Na₂ZnH₄ in Cmcm by r2SCAN meta-GGA → density 2.17 g/cm³, energy above competing phases -24 meV/atom, cohesive energy 2.08 eV/atom
GdUO4 in I41/amd by DFT (PBE) → largest atomic moment 6.81 μB, magnetisation 0.89 T, size of the spin polarisation at Fermi level 100 %, lead of parallel spins over the best other order -4 meV per magnetic atom
KFe2F7 in I4/mmm by r²SCAN+U → computed least direct gap 3.66 eV
vanadium(II) oxide in Pmmn by r²SCAN+U → computed least direct gap 2.70 eV
Ca₄Fe₂O₇ in C2/m by r²SCAN+U → density 3.87 g/cm³
VIrB in P6̄2m, spin polarization neglected by r2SCAN meta-GGA → bulk modulus 302 GPa
Li₇Zr₂N₅ in R3m by r2SCAN meta-GGA → density 3.71 g/cm³, energy above competing phases 85 meV/atom
KCu2NbS4 in Ama2 by r²SCAN+rVV10 → energy of formation -0.98 eV per atom
NiAlCrO₄ in P4₁22 by r²SCAN+U → energy of formation -2.42 eV per atom
Hf₂OS in P6₃/mmc by DFT (PBE) → energy of formation -1.65 eV per atom
manganese hexafluorozirconate in Imma by r²SCAN+U → largest atomic moment 4.14 μB, magnetisation 0.00 T, lead of parallel spins over the best other order -10 meV per magnetic atom
Zn₂Si₂AsP₃ in Pc by r²SCANh → energy of formation -0.38 eV per atom
TmPt₂B in P6₂22 by DFT (PBE) → volume 16.1 Å³ per atom
Ba₂BiSbO₆ in R3̄ by r2SCAN meta-GGA → energy of formation -2.24 eV per atom
lead diselenide in I4/mcm by r2SCAN meta-GGA → computed band gap 0.05 eV
Li₈Cu₂O₅ in I4/m by r2SCAN meta-GGA → volume 8.9 Å³ per atom
K₄PdSe₄ in Ama2 by r²SCAN+rVV10 → density 3.16 g/cm³, cohesive energy 3.08 eV/atom
Li2PtS2 in Immm, compare: mixture by DFT (PBE) → band gap in PBE 0.85 eV
lead monosulfide in P6₃/m by DFT (PBE) → energy of formation -0.42 eV per atom [experimental value: PbS (galena, Fm-3m): formation enthalpy = -24 kcal/mol (298 K)]
Mg₂HfTiO₆ in R3 by the Bethe-Salpeter equation (on r²SCAN's bands) → binding energy of the lowest singlet exciton by the Bethe-Salpeter equation 1.394 eV, height of the first bright exciton above the lowest singlet 63 meV, total oscillator strength of the first bright exciton 0.28 per nm³, best-polarised oscillator strength of the first bright exciton 0.4 per nm³, height of the lowest singlet exciton above the lowest triplet 247.5 meV
Al₂CrBO₆ in P1 by r²SCAN+U → largest atomic moment 2.30 μB, magnetisation 0.00 T, lead of parallel spins over the best other order -62 meV per magnetic atom
MnRhIr in P4/mmm by r2SCAN meta-GGA → net moment 0.00 μB per atom
dipotassium hexafluororhenate in P3̄m1 by r²SCAN+rVV10 → bulk modulus 39 GPa
SrCo₃B₂ in P6/mmm by r2SCAN meta-GGA → computed band gap 0.00 eV
ThWOs₂ in R3̄m by r2SCAN meta-GGA → net moment 0.00 μB per atom
geikielite (magnesium titanium trioxide) by r²SCANh → net moment 0.00 μB per atom
rubidium hexaiodostannate(IV) in P4/mnc by DFT (PBE) → net moment 0.00 μB per atom
WSi₂N₄ in P6₃/mmc by DFT (PBE) → density 6.13 g/cm³, cohesive energy 6.44 eV/atom
CaMgAu₂ in P2₁/m by r2SCAN meta-GGA → volume 21.8 Å³ per atom
BeFeCrO4 in Pnma by r2SCAN meta-GGA → net moment 0.29 μB per atom
CsAg3S2 in P-3m1 by HSEsol → volume 31.1 Å³ per atom [experimental value: CsAg3S2 (C2/m): volume = 24.09 Å³/atom (diffraction)]
Na2MnTeO6 in P-31c by r²SCAN+rVV10 → largest atomic moment 2.48 μB, magnetisation 0.00 T, lead of parallel spins over the best other order -3 meV per magnetic atom